First-principles data

| Compound | Space group | Case | lab value | Theory | Remark | Result |
|---|---|---|---|---|---|---|
| hexagonal VCoGe | P63/mmc | (0001) in-plane biaxial strain of -2.4%, no out-of-plane cell relaxation | - | AM05 | doubtful: the average over energy may be far from the value at the Fermi level itself, and can even change the other way | density of states within about 0.2 eV of the Fermi level 1.004 states/eV per atom |
| NiCrF6 | R-3 | on the lattice of NiMoF6 | - | HSE06 hybrid DFT | - | theoretical band gap 2.81 eV |
| rhombohedral Bi2Se3 | R-3m | -1.2% uniaxial strain along [11-20] | unstrained Bi2Se3 (rhombohedral alpha, R-3m): highest zone-centre phonon = 172 cm⁻¹ (single crystal, Raman spectroscopy) | HSE06+D3(BJ) | without LO-TO splitting | highest zone-center phonon 194 cm-1 |
| cubic KTaO3 | - | +1.5% biaxial strain parallel to (110) | unstrained KTaO3 (Pm-3m): volume = 12.69 Å³/atom (298 K, diffraction) | WC | - | volume 12.9 Å³/atom |
| orthorhombic SrSn4Se5 | Immm | uniaxial strain ε = -2% along [010] | - | DFT (PBEsol) | - | lowest optical phonon at the zone centre (negative if imaginary) 39.10 cm⁻¹ |
| L12 ZrPt3 | Pm-3m | - | - | PET-OMat-S (machine-learned potential) | - | lowest optical phonon at the zone centre (negative if imaginary) 107.8 cm⁻¹ |
| trigonal MgCd2Te3 | P3m1 | - | - | GAM | - | volume 37.5 Å³/atom |
| Cs2CaCd2S4 | C2/m | - | - | vdW-DF3-opt1 | doubtful: it includes the strain energy of another functional's geometry | formation energy -1.33 eV/atom |
| tetragonal Sc2Y | I4/mmm | - | - | PET-OMAD-S (machine-learned potential) | - | shear modulus (Hill average) 23.33 GPa; Young's modulus (Hill average) 59.60 GPa; elastic constant C11 81.68 GPa; elastic constant C12 16.13 GPa; elastic constant C13 35.47 GPa; elastic constant C33 63.38 GPa |
| rhombohedral Ga3Al2P2Sb3 | R3m | shear strain of +6.75% between the [11-20] and [1-100] directions | - | DFT (PBEsol) | - | theoretical band gap 0.00 eV |
| IrNiSi | P42/mmc | - | - | HSE06 hybrid DFT | - | bulk modulus 237 GPa |
| trigonal MgZn5S4Se2 | P3m1 | +2% biaxial strain parallel to (0001) | - | optPBE-vdW | - | energy relative to the unstrained cell 6.239 meV/atom; mean in-plane stress, positive in tension 2.289 GPa |